Crystal  Space group  Method  Cell volume per atom [A^3/atom]  experiment
WTaAlO7  C2/m, No. 12  r2SCAN+rVV10  10.7  -
NbIn3S6  R-3m, No. 166  r2SCAN+rVV10  21.6  -
V3Cu2O6  P-1, No. 2  r2SCAN+U  12.1  -
W3Mn11N14  C2, No. 5  DFT (r2SCAN)  12.2  -
MgV2B2O6  Pnnm, No. 58  r2SCAN+U  9.8  -
Te2S5  C2, No. 5  r2SCAN+rVV10  27.5  -
Ag2NaF6  C2/c, No. 15  DFT (r2SCAN)  14.1  -
NiS2 (nickel disulphide)  P-3m1, No. 164  r2SCAN+rVV10  15.6  NiS2 (Pa-3): volume 15.33 Å³/atom (diffraction)
AlBO3 (aluminium orthoborate)  I-4m2, No. 119  DFT (r2SCAN)  7.3  AlBO3 (R-3c): volume 7.91 Å³/atom (diffraction)
ZnSnSe2  Pm  r2SCAN+rVV10  25.5  -
ZrSc2SiP2S12  P-1, No. 2  r2SCAN+rVV10  22.1  -
ZnSi2O5  C2221, No. 20  DFT (r2SCAN)  13.0  -